At the PBE level, a (0001) slab of hcp elemental cadmium in #194 (10.6 Å thin film) shows a work function of 3.82 eV. Measurements on Cd (P63/mmc) find a work function of 4.12 eV.
According to PBE+D3(BJ), V2O2ClBr in #25 has an energy of formation of -1.76 eV per atom.
According to PBE, Fe2Co4InSb in R-3m (remark: doubtful) has a density of states within about 0.4 eV of the Fermi level of 0.694 states/eV per atom and a spin polarisation near the Fermi level of -47.37 %.
At the LDA level, the (11-20) surface of Fe3CoPtNi in P3m1 (7.9 Å film) shows a work function of 5.29 eV.
At the PBE level, NiPtGeSi in #26 (remark: doubtful: it includes the strain energy of another functional's geometry) shows an energy of formation of -0.40 eV per atom.
According to r2SCAN, WTiGe2Si2 in #5 has a volume of 14.6 Å³ per atom.
According to r2SCAN+D3(BJ), MoHfW2S4Se4 in #6 has a mean distance from Mo to its 6 nearest neighbours of 2.508 Å and a mean distance from Hf to its 6 nearest neighbours of 2.556 Å.
At the LDA level, a (11-20) slab of ordered Ga0.5Al0.5N (≈8 Å thick, Al → In substitution at the outermost Al sites) shows a calculated smallest direct gap of 1.411 eV.
According to r2SCAN, MnLi2Na4BrCl7 in #131 (middle pair) has a net spin moment of the cell of 10 μB and a largest spin moment on one atom of 4.467 μB.
At the HSE06@PBE level, thortveitite-type indium pyrosilicate shows a calculated smallest direct gap of 5.018 eV.
According to LDA, Al2InP2As in #156 has an energy of formation of -0.41 eV per atom.
At the PBE+D3(BJ) level, a (001) slab of tetragonal germanium(IV) oxide (5.8 Å thin film) shows a calculated band gap of 2.24 eV. In experiments on bulk GeO2 (rutile, P42/mnm), the band gap is 4.68 eV (10 K, optical absorption).
According to PBEsol, a substitutional lead impurity at the indium site in CuPt-ordered In0.5Ga0.5P (1 of 7 replaced) (remark: doubtful) has a net spin moment of the cell of 0.336 μB and a largest spin moment on one atom of 0.040 μB.
According to HSE06@PBE, S substituting for Cl in CsHClF in Ima2 (1 in 8) has a calculated widest gap near the Fermi level of 2.881 eV, a calculated gap between filled and empty levels of 2.127 eV, a net spin moment of the cell of 1 μB and a largest spin moment on one atom of 0.425 μB.
According to HSEsol, TiGe2O6 in #5 has a calculated band gap of 5.76 eV.
According to PET-MAD-S 1.6 (machine-learned potential), rock-salt LiCl in Fm-3m has a longitudinal speed of sound in a polycrystal of 5.600 km/s, a transverse speed of sound in a polycrystal of 3.308 km/s and an elastic Debye temperature of 426.3 K. In experiments on it, the longitudinal speed of sound is 5.17 km/s (rock salt, 300 K, Hill average of single-crystal constants, ultrasonic pulse), the transverse speed of sound is 3.052 km/s (rock salt, 295 K, Hill average of single-crystal constants, ultrasonic pulse) and the Debye temperature is 422 K.
At the revTPSS level, a substitutional niobium impurity at the titanium site in Ru2TaTi in #123 (1 of 8 replaced) shows a density of states within about 0.4 eV of the Fermi level of 1.014 states/eV per atom.
At the LDA level, VMoTe4 in #187 shows a density of states within about 0.4 eV of the Fermi level of 0.386 states/eV per atom, a spin polarisation near the Fermi level of -16.16 % and a largest spin moment on one atom of 0.809 μB.
At the PET-OMat-S (machine-learned potential) level, the (11-20) surface of CuPt-ordered Ga2PAs in R3m (7.8 Å film) shows a surface energy of 0.61 J/m².
At the r2SCAN level, tantalum monophosphide (TaP) in #187 (remark: doubtful: it includes the strain energy of another functional's geometry) shows an energy of formation of -1.00 eV per atom.
According to PW91, the (010) surface of Ba6SiGeI4 in Fdd2 (10.7 Å film) has an electron affinity of 1.31 eV.
At the PBE level, a (110) slab of chalcopyrite copper indium selenide (10.2 Å thin film) shows an electron affinity of 4.40 eV. In the lab, CuInSe2 (I-42d) shows an electron affinity of 4.6 eV.
According to PBEsol, the (100) surface of Al3PAs2 in I-4m2 (9.9 Å film) has an electron affinity of 4.71 eV.
According to r2SCAN, the (100) surface of Pd2GeSi in P21 (9.8 Å film) has a work function of 4.60 eV.